Simulation summary

Calculations on Zn2CdHgTeSe3 (Cm) with SevenNet-0+D3(BJ) (machine-learned potential) yield a modulus of rigidity (Hill average) of 12.44 GPa, a polycrystalline Young's modulus (Hill) of 34.53 GPa, a highest phonon frequency at q = 0 for the cell used in the calculation of 191.7 cm⁻¹, a mixing energy relative to Zn₂CdHgSe₄ and Zn₂CdHgTe₄ in the I4̄2m structure of 6.687 meV per atom, a Poisson's ratio (Hill) of 0.388 and a longitudinal wave speed cL in a polycrystal of 3.321 km s⁻¹.
With GGA-PBEsol, we obtain for Hg₂Zn₃Se₃Te₂ (Cm) a modulus of rigidity (Hill average) of 20.40 GPa, a polycrystalline Young's modulus (Hill) of 54.23 GPa, a Poisson's ratio (Hill) of 0.329, a longitudinal wave speed cL in a polycrystal of 3.450 km s⁻¹, a polycrystalline transverse sound velocity of 1.742 km s⁻¹ and a θD from elastic constants of 194.0 K.
Calculations on Ca2Y2Au3 (R-3m) with PET-MAD-S 1.6 (machine-learned potential) yield a modulus of rigidity (Hill average) of 22.50 GPa, a polycrystalline Young's modulus (Hill) of 59.08 GPa, a stiffness matrix element C11 of 81.65 GPa, a stiffness matrix element C12 of 39.25 GPa, a stiffness matrix element C13 of 38.22 GPa and a stiffness matrix element C33 of 78.73 GPa.
Calculations on ScAgF4 (P21/c) with PET-MAD-S 1.6 (machine-learned potential) yield a modulus of rigidity (Hill average) of 16.76 GPa, a polycrystalline Young's modulus (Hill) of 43.18 GPa, a Poisson's ratio (Hill) of 0.288, a longitudinal wave speed cL in a polycrystal of 3.579 km s⁻¹, a polycrystalline transverse sound velocity of 1.952 km s⁻¹ and a θD from elastic constants of 266.4 K.
In experiments on GeO2 (P3221), the C11 is 68.1 GPa (single crystal, Brillouin scattering), the C12 is 25.1 GPa (single crystal, Brillouin scattering), the C13 is 32 GPa (single crystal, Brillouin scattering) and the C33 is 118.8 GPa (single crystal, Brillouin scattering). In experiments on GeO2 (amorphous), the Young's modulus is 43 GPa. In experiments on GeO2 (amorphous, vitreous), the shear modulus is 18.9 GPa (77 K). Calculations on alpha-quartz GeO2 (P3221) with rigid-ion Morse (force field) yield a modulus of rigidity (Hill average) of 21.37 GPa, a polycrystalline Young's modulus (Hill) of 36.36 GPa, a stiffness matrix element C11 of 49.17 GPa, a stiffness matrix element C12 of -11.53 GPa, a stiffness matrix element C13 of -6.75 GPa and a stiffness matrix element C33 of 36.20 GPa.
Calculations on Cu2AlGaO4 (Imm2) with SevenNet-l3i5 (machine-learned potential) yield a modulus of rigidity (Hill average) of 62.34 GPa, a polycrystalline Young's modulus (Hill) of 165.4 GPa, a highest phonon frequency at q = 0 for the cell used in the calculation of 737.5 cm⁻¹, a mixing energy relative to CuAlO₂ and CuGaO₂ in the P63/mmc structure of 5.501 meV per atom, a Poisson's ratio (Hill) of 0.327 and a longitudinal wave speed cL in a polycrystal of 6.605 km s⁻¹.
Calculations on YScTe3 (P21/m) with GGA-PBEsol yield a modulus of rigidity (Hill average) of 17.10 GPa, a polycrystalline Young's modulus (Hill) of 43.42 GPa, a Poisson's ratio (Hill) of 0.270, a longitudinal wave speed cL in a polycrystal of 3.149 km s⁻¹ and a polycrystalline transverse sound velocity of 1.769 km s⁻¹.
Calculations on SrLa₄ (I4/mmm) with PET-OMat-S (machine-learned potential) yield a modulus of rigidity (Hill average) of 10.08 GPa, a polycrystalline Young's modulus (Hill) of 25.72 GPa, a stiffness matrix element C11 of 36.85 GPa, a stiffness matrix element C12 of 5.69 GPa, a stiffness matrix element C13 of 14.20 GPa and a stiffness matrix element C33 of 29.75 GPa.
Calculations on TaSnSe₂ (P6₃/mmc) with GGA-PBEsol yield a modulus of rigidity (Hill average) of 25.48 GPa, a polycrystalline Young's modulus (Hill) of 68.09 GPa, a stiffness matrix element C11 of 137.6 GPa, a stiffness matrix element C12 of 40.02 GPa, a stiffness matrix element C13 of 23.73 GPa and a stiffness matrix element C33 of 173.3 GPa.
Calculations on NaLiMnI₄ (I4̄) with PET-OMat-S (machine-learned potential) yield a modulus of rigidity (Hill average) of 1.97 GPa, a polycrystalline Young's modulus (Hill) of 5.32 GPa, a stiffness matrix element C11 of 7.76 GPa, a stiffness matrix element C12 of 4.07 GPa, a stiffness matrix element C13 of 5.44 GPa and a stiffness matrix element C33 of 7.67 GPa.
Calculations on PbGe₃Te₁₂ (I4/mmm) with PET-MAD-S 1.6 (machine-learned potential) yield a modulus of rigidity (Hill average) of 16.49 GPa, a polycrystalline Young's modulus (Hill) of 44.26 GPa, a highest phonon frequency at q = 0 for the cell used in the calculation of 139.6 cm⁻¹ and a Poisson's ratio (Hill) of 0.342.
Calculations on AgCuSb (I4/mmm) with MACE-MPA-0 (machine-learned potential) yield a modulus of rigidity (Hill average) of 15.60 GPa, a polycrystalline Young's modulus (Hill) of 43.28 GPa, a stiffness matrix element C11 of 91.33 GPa, a stiffness matrix element C12 of 43.70 GPa, a stiffness matrix element C13 of 50.48 GPa and a stiffness matrix element C33 of 106.6 GPa.
Calculations on Ti₃Mo₅ (C2/m) with EAM (force field) yield a modulus of rigidity (Hill average) of 87.75 GPa, a polycrystalline Young's modulus (Hill) of 227.4 GPa, a Poisson's ratio (Hill) of 0.296, a longitudinal wave speed cL in a polycrystal of 6.167 km s⁻¹, a polycrystalline transverse sound velocity of 3.321 km s⁻¹ and a θD from elastic constants of 435.7 K.
Calculations on In3P2As (Pm) with GGA-PBEsol yield a modulus of rigidity (Hill average) of 30.32 GPa, a polycrystalline Young's modulus (Hill) of 78.41 GPa, a Poisson's ratio (Hill) of 0.293 and an empirical Vickers hardness estimate of 4.578 GPa.
Calculations on Ru₅Ni (R32) with PET-OMat-S (machine-learned potential) yield a modulus of rigidity (Hill average) of 139.4 GPa, a polycrystalline Young's modulus (Hill) of 358.7 GPa, a stiffness matrix element C11 of 476.6 GPa, a stiffness matrix element C12 of 181.5 GPa, a stiffness matrix element C13 of 171.0 GPa and a stiffness matrix element C33 of 523.8 GPa.
With HSE, we obtain for Rb₂TiBrCl₅ (I4mm) a modulus of rigidity (Hill average) of 5.85 GPa, a polycrystalline Young's modulus (Hill) of 14.92 GPa, a mixing energy relative to Rb₂TiBr₆ and Rb₂TiCl₆ in the Fm3̄m structure of 1.680 meV per atom, a Poisson's ratio (Hill) of 0.276, a longitudinal wave speed cL in a polycrystal of 2.536 km s⁻¹ and a polycrystalline transverse sound velocity of 1.412 km s⁻¹.
Calculations on Pt₆AlIn (Fm3̄m) with SevenNet-0 (machine-learned potential) yield a modulus of rigidity (Hill average) of 47.64 GPa, a polycrystalline Young's modulus (Hill) of 133.3 GPa, a stiffness matrix element C11 of 266.2 GPa, a stiffness matrix element C12 of 197.7 GPa, a stiffness matrix element C44 of 59.42 GPa and a highest phonon frequency at q = 0 for the cell used in the calculation of 171.3 cm⁻¹.
Calculations on Y₃CBi (P4/mbm) with PET-OMAD-S (machine-learned potential) (remark: doubtful) yield a modulus of rigidity (Hill average) of 55.73 GPa, a polycrystalline Young's modulus (Hill) of 134.7 GPa, a stiffness matrix element C11 of 170.3 GPa, a stiffness matrix element C12 of 30.25 GPa, a stiffness matrix element C13 of 30.02 GPa and a stiffness matrix element C33 of 170.3 GPa.
Calculations on gallium vanadate (Pnc2) with SevenNet-0+D3(BJ) (machine-learned potential) yield a modulus of rigidity (Hill average) of 50.51 GPa, a polycrystalline Young's modulus (Hill) of 137.7 GPa and a Poisson's ratio (Hill) of 0.363.
Calculations on Sc4Pt2Ag (R-3m) with SevenNet-0 (machine-learned potential) yield a modulus of rigidity (Hill average) of 17.51 GPa, a polycrystalline Young's modulus (Hill) of 49.40 GPa, a stiffness matrix element C11 of 120.8 GPa, a stiffness matrix element C12 of 99.61 GPa, a stiffness matrix element C13 of 73.49 GPa and a stiffness matrix element C33 of 107.0 GPa.
Calculations on BaSr3O3 (R3m) with MACE-MPA-0 (machine-learned potential) yield a modulus of rigidity (Hill average) of 12.41 GPa, a polycrystalline Young's modulus (Hill) of 32.37 GPa, a highest phonon frequency at q = 0 for the cell used in the calculation of 325.1 cm⁻¹, a mixing energy relative to Ba₄O₃ and Sr₄O₃ in the P4̄3m structure of 2.854 meV per atom, a Poisson's ratio (Hill) of 0.304 and a longitudinal wave speed cL in a polycrystal of 3.467 km s⁻¹.
Calculations on Rb2MgZn2Se4 (C2/m) with GGA-PBEsol yield a modulus of rigidity (Hill average) of 17.41 GPa, a polycrystalline Young's modulus (Hill) of 43.87 GPa, a Poisson's ratio (Hill) of 0.260, a longitudinal wave speed cL in a polycrystal of 3.413 km s⁻¹ and a polycrystalline transverse sound velocity of 1.944 km s⁻¹.
Calculations on Sc12Ir2Te3Se (P-6) with PET-OMAD-S (machine-learned potential) yield a modulus of rigidity (Hill average) of 36.46 GPa, a polycrystalline Young's modulus (Hill) of 94.47 GPa, a highest phonon frequency at q = 0 for the cell used in the calculation of 268.8 cm⁻¹, a mixing energy relative to Sc₆IrTe₂ and Sc₆IrSe₂ in the P6̄2m structure of 3.038 meV per atom, a Poisson's ratio (Hill) of 0.295 and a longitudinal wave speed cL in a polycrystal of 4.529 km s⁻¹.
With MACE-MPA-0 (machine-learned potential), we obtain for V₂NiCu (P4/mmm) a modulus of rigidity (Hill average) of 54.35 GPa, a polycrystalline Young's modulus (Hill) of 146.0 GPa, a stiffness matrix element C11 of 258.6 GPa, a stiffness matrix element C12 of 95.85 GPa, a stiffness matrix element C13 of 115.2 GPa and a stiffness matrix element C33 of 229.6 GPa.